optB88-vdW gives HfNb₂Ru₃ in P4/mmm (remark: doubtful: it includes the strain energy of another functional's geometry) a formation energy of -0.36 eV per atom.
optB88-vdW predicts that ZrSeS in Cm (remark: doubtful: it includes the strain energy of another functional's geometry) has a formation energy of -1.58 eV per atom.
HSE gives In₂O₃ in Pnma (remark: doubtful: it includes the strain energy of another functional's geometry) a formation energy of -1.38 eV per atom. Experiment gives In2O3 (Ia-3) a formation enthalpy of -925.8 kJ/mol (298 K, Kubaschewski thermochemical tables).
AM05+SOC predicts that Cu2Sn in Fd-3m (remark: doubtful: it includes the strain energy of another functional's geometry) has a formation energy of 0.01 eV per atom.
TM gives Sc₄NSe₃ in Cmmm a formation energy of -1.68 eV per atom.
optB86b-vdW gives BaYAgSTeSe in Cmc2₁ (remark: doubtful: it includes the strain energy of another functional's geometry) a formation energy of -1.58 eV per atom.
DFT-LDA predicts that Ga₅NPAs₃ in Cm has a formation energy of -0.32 eV per atom.
optB88-vdW predicts that K₂Sn₂TeSe₅ in P1 (remark: doubtful: it includes the strain energy of another functional's geometry) has a formation energy of -0.62 eV per atom.